r2SCAN+D3(BJ) gives P replacing S (PS) (site 1 of 3) in Mo1 S1 Te1 [P3m1] (1 in every 12 substituted) a lattice parameter a of 3.356 Å, a c-axis length of 19.64 Å, an average nearest-neighbor distance at the 3-coordinate dopant site of 2.447 Å and a volumetric strain based on volume per atom of -0.774 %.
r2SCAN predicts that Rb substituting for Cs (site 1 of 2) in Cs3ReO4 [I-42m] (1 in 12) has a lattice parameter a of 6.751 Å, a c-axis length of 8.373 Å, an average nearest-neighbor distance at the 4-coordinate dopant site of 2.992 Å and a volumetric strain based on volume per atom of -0.889 %.
PBEsol predicts that Ga substituting for Sc in delafossite ScCuO2 [R-3m] (1 in 7) has a lattice parameter a of 3.176 Å, a c-axis length of 17.00 Å, an average nearest-neighbor distance at the 6-coordinate dopant site of 2.014 Å and a volumetric strain based on volume per atom of -1.798 %.
r2SCAN gives the manganese ruthenium arsenide MnRu₂As [P4/mmm] a lattice parameter a of 4.190 Å and a c-axis length of 3.090 Å.
r2SCAN gives the Ca-Au-Zn compound CaAu₆Zn₆ [P6/mmm] a lattice parameter a of 5.291 Å and a c-axis length of 8.955 Å.
r2SCAN gives Ge substituting for Si in Ca3SiO [Pm-3m] (1 in 7) a lattice parameter a of 4.697 Å, an average nearest-neighbor distance at the 12-coordinate dopant site of 3.324 Å and a volumetric strain based on volume per atom of 0.092 %.
r2SCAN predicts that Al replacing Pt (Al_Pt) in V-Pt compound V₇Pt [Im3̄m] (1 in every 4 substituted) has a lattice parameter a of 5.979 Å, an average nearest-neighbor distance at the 8-coordinate dopant site of 2.580 Å and a volumetric strain based on volume per atom of 0.138 %.
HSE06 gives Be replacing Mg (BeMg) in orthorhombic MgSiN₂ [Pna2₁] (1 in every 8 substituted) a lattice parameter a of 5.243 Å, a unit-cell parameter b of 6.375 Å, a c-axis length of 4.935 Å, an average nearest-neighbor distance at the 4-coordinate dopant site of 1.897 Å and a volumetric strain based on volume per atom of -2.474 %.
r2SCAN predicts that Si2C [Cm] has a lattice parameter a of 14.69 Å, a unit-cell parameter b of 3.272 Å and a c-axis length of 7.292 Å.
r2SCAN predicts that In substituting for Sb in chalcostibite CuSbS2 [Pnma] (1 in 8) has a lattice parameter a of 6.134 Å, a unit-cell parameter b of 3.799 Å, a c-axis length of 14.34 Å, an average nearest-neighbor distance at the 3-coordinate dopant site of 2.523 Å and a volumetric strain based on volume per atom of -0.572 %.
r2SCAN gives Pb replacing In (PbIn) (site 2 of 2) in thallium indium iodide TlIn₄I₅ [C2/m] (1 in every 12 substituted) a lattice parameter a of 8.534 Å, a unit-cell parameter b of 4.682 Å, a c-axis length of 21.24 Å, an average nearest-neighbor distance at the 6-coordinate dopant site of 3.316 Å and a volumetric strain based on volume per atom of -1.160 %.
r2SCAN predicts that the potassium chromium selenide KCr₅Se₈ [C2/m] has a lattice parameter a of 18.96 Å, a unit-cell parameter b of 3.677 Å and a c-axis length of 9.102 Å.
When AgIn2 (I4/mcm) is measured, a = 6.869, c = 5.604 Å (tetragonal). r2SCAN predicts that phi-AgIn₂ [I4/mcm] has a lattice parameter a of 6.894 Å, a c-axis length of 5.658 Å, a mass per unit volume of 8.335 g/cm^3, an average nearest-neighbor distance of 2.921 Å and a minimum nearest-neighbour distance of 2.829 Å.
r2SCAN predicts that As replacing O (AsO) (site 3 of 3) in lanthanum tin oxide La₃SnO₃ [P1̄] (1 in every 12 substituted) has a lattice parameter a of 4.100 Å, a unit-cell parameter b of 7.596 Å, a c-axis length of 11.16 Å, an average nearest-neighbor distance at the 4-coordinate dopant site of 2.872 Å and a volumetric strain based on volume per atom of 3.624 %.
r2SCAN gives the Ni-Ag-Au-In compound NiAg₅Au₂In₁₆ [I222] (remark: doubtful: the k-mesh, or the interpolation on it, may be too coarse) a lattice parameter a of 9.547 Å, a unit-cell parameter b of 9.571 Å and a c-axis length of 11.50 Å.
r2SCAN predicts that Cu replacing Pd (CuPd) in zirconium palladium silicide ZrPdSi [Pnma] (12.5% Cu substitution) has a lattice parameter a of 6.619 Å, a unit-cell parameter b of 3.899 Å, a c-axis length of 7.588 Å, an average nearest-neighbor distance at the 12-coordinate dopant site of 2.821 Å and a volumetric strain based on volume per atom of -0.576 %.
r2SCAN+D3(BJ) gives Li replacing Sn (LiSn) in 1T-SnS₂ (1 in every 9 substituted) a lattice parameter a of 3.693 Å, a c-axis length of 5.513 Å, an average nearest-neighbor distance at the 6-coordinate dopant site of 2.601 Å and a volumetric strain based on volume per atom of -5.669 %.
r2SCAN predicts that Si replacing As (SiAs) in As1 Cd1 P1 Sn1 [I2₁2₁2₁] (1 in every 10 substituted) has a lattice parameter a of 6.000 Å, a unit-cell parameter b of 6.047 Å, a c-axis length of 11.82 Å, an average nearest-neighbor distance at the 4-coordinate dopant site of 2.557 Å and a volumetric strain based on volume per atom of -0.252 %.
r2SCAN predicts that Mg replacing Sc (MgSc) (site 2 of 3) in scandium indium aluminum nitride Sc₃InAl₂N₆ [Pm] (1 in every 12 substituted) has a lattice parameter a of 5.348 Å, a unit-cell parameter b of 3.101 Å, a c-axis length of 7.618 Å, an average nearest-neighbor distance at the 6-coordinate dopant site of 2.261 Å and a volumetric strain based on volume per atom of -0.406 %.
r2SCAN predicts that Pb substituting for Cu in T′-La2CuO4 [I4/mmm] (1 in 5) has a lattice parameter a of 4.060 Å, a c-axis length of 12.55 Å, an average nearest-neighbor distance at the 4-coordinate dopant site of 2.334 Å and a volumetric strain based on volume per atom of 2.833 %.
In the lab, EuPt2 (Fd-3m) shows a = 7.641 Å (diffraction). PBEsol gives C15 EuPt₂ a lattice parameter a of 7.666 Å.
r2SCAN gives Ge replacing Al (GeAl) in silver aluminum selenide AgAlSe₂ [P3m1] (25% Ge substitution) a lattice parameter a of 3.752 Å, a c-axis length of 7.137 Å, an average nearest-neighbor distance at the 6-coordinate dopant site of 2.663 Å and a volumetric strain based on volume per atom of 1.630 %.
r2SCAN predicts that Sn replacing Zn (SnZn) in Y-Zn-Al compound Y₂ZnAl [Amm2] (1 in every 6 substituted) has a lattice parameter a of 4.368 Å, a unit-cell parameter b of 3.934 Å, a c-axis length of 11.43 Å, an average nearest-neighbor distance at the 2-coordinate dopant site of 2.797 Å and a volumetric strain based on volume per atom of 1.739 %.
r2SCAN predicts that the barium strontium gold arsenide BaSrAu₂As₂ [I4̄m2] has a lattice parameter a of 4.493 Å, a c-axis length of 15.77 Å, a mass per unit volume of 8.018 g/cm^3, an average nearest-neighbor distance of 2.864 Å and a mean nearest-neighbour (NN) distance of arsenic for a coordination number of 3 of 2.583 Å.